Formula & Symmetry & Case & expt. & Method & Remark & Result \\
\hline
Li$_{2}$Sc & I4/mmm & - & - & PBEsol & - & ρ$_{calc}$ 1.639 g/cc; average nearest-neighbor distance 2.863 Å; lattice parameter along the a axis 3.408 Å; c 10.27 Å; average of the 10 shortest interatomic distances from the Li site 2.996 Å \\
rock-salt hafnium nitride & Fm$\bar{3}$m & - & density = 14 g/cm³, a = 4.518 Å (fcc) & PBEsol & - & ρ$_{calc}$ 14.12 g/cc; average nearest-neighbor distance 2.245 Å; lattice parameter along the a axis 4.490 Å; average of the 6 shortest interatomic distances from the Hf site 2.245 Å \\
Ge$_{2}$AsF & Pmn2$_{1}$ & - & - & rev-vdW-DF2 & - & ρ$_{calc}$ 4.815 g/cc; average nearest-neighbor distance 2.329 Å; lattice parameter along the a axis 3.683 Å; unit cell dimension b 9.246 Å; c 4.845 Å; mean first-shell distance at the Ge site 2.368 Å \\
Fe4Co3Ni & Cmmm & -1.5% biaxial strain in the (001) plane & - & PBEsol & - & ρ$_{calc}$ 8.752 g/cc; average nearest-neighbor distance 2.392 Å; minimum first-shell distance around Fe 2.386 Å \\
AlGa$_{2}$ScSe$_{6}$ & R3 & - & - & LDA & - & ρ$_{calc}$ 5.388 g/cc; average nearest-neighbor distance 2.504 Å; lattice parameter along the a axis 6.465 Å; c 17.50 Å; average of the 4 shortest interatomic distances from the Se site 2.591 Å \\
As2FeAlS6 & R3m & - & - & PBEsol & - & ρ$_{calc}$ 3.397 g/cc; average nearest-neighbor distance 2.273 Å; lattice parameter along the a axis 6.468 Å; c 17.21 Å; mean first-shell distance at the S site 2.329 Å \\
Li4AgInSi2 & R-3m & - & - & PBEsol & - & ρ$_{calc}$ 4.268 g/cc; average nearest-neighbor distance 2.631 Å; lattice parameter along the a axis 4.380 Å; c 21.54 Å; average of the 14 shortest interatomic distances from the Si site 2.864 Å \\
CrN & P63/mmc & - & CrN (cubic, Fm-3m): density = 6.14 g/cm³ (theoretical) & PBEsol & - & ρ$_{calc}$ 6.960 g/cc; average nearest-neighbor distance 2.001 Å; lattice parameter along the a axis 2.669 Å; c 5.104 Å; average of the 6 shortest interatomic distances from the Cr site 2.001 Å \\
VTa$_{2}$C$_{3}$ & P$\bar{3}$m1 & - & - & r2SCAN & - & ρ$_{calc}$ 11.87 g/cc; average nearest-neighbor distance 2.173 Å; lattice parameter along the a axis 3.107 Å; c 7.512 Å; average of the 6 shortest interatomic distances from the V site 2.141 Å \\
Y$_{2}$GeSnO$_{7}$ & Cm & - & - & PBE & - & ρ$_{calc}$ 4.735 g/cc; average nearest-neighbor distance 1.923 Å; lattice parameter along the a axis 6.916 Å; unit cell dimension b 9.435 Å; c 5.277 Å; interaxial angle β in the conventional cell 101.4 deg \\
Ga$_{2}$PSb & R3m & - & - & PBEsol & - & ρ$_{calc}$ 5.019 g/cc; average nearest-neighbor distance 2.431 Å; lattice parameter along the a axis 4.083 Å; c 20.09 Å; average of the 4 shortest interatomic distances from the Ga site 2.507 Å \\
SiO$_{2}$ (silica) & Ima2 & biaxial ε$_{∥}$ = +0.8%, (001) plane & unstrained SiO2 (amorphous): density = 2.27 g/cm³ (300 K) & PBEsol & - & ρ$_{calc}$ 1.796 g/cc; average nearest-neighbor distance 1.618 Å; minimum first-shell distance around Si 1.613 Å; maximum distance from Si to its first-shell neighbors 1.626 Å; strain perpendicular to the (001) plane 0.226 % \\
VSe (vanadium monoselenide) & Fm$\bar{3}$m & initially R$\bar{3}$m & - & PBEsol & not the ground state & ρ$_{calc}$ 6.095 g/cc; average nearest-neighbor distance 2.606 Å; lattice parameter along the a axis 5.212 Å; minimum distance from V to any other atom 2.606 Å \\
PdZr3Ni2Si3 & P3m1 & - & - & PBE & - & ρ$_{calc}$ 6.079 g/cc; average nearest-neighbor distance 2.495 Å; lattice parameter along the a axis 3.919 Å; c 11.95 Å; average of the 8 shortest interatomic distances from the Pd site 2.882 Å \\
W$_{2}$SSe$_{3}$ & Pmm2 & - & - & r²SCAN+D3(BJ) & - & ρ$_{calc}$ 8.849 g/cc; average nearest-neighbor distance 2.487 Å; lattice parameter along the a axis 3.266 Å; unit cell dimension b 12.94 Å; c 5.654 Å \\
B2 PdLi & - & - & a = 2.986 Å (diffraction) & PBEsol & - & ρ$_{calc}$ 7.414 g/cc; average nearest-neighbor distance 2.545 Å; lattice parameter along the a axis 2.939 Å; minimum distance from Pd to any other atom 2.545 Å \\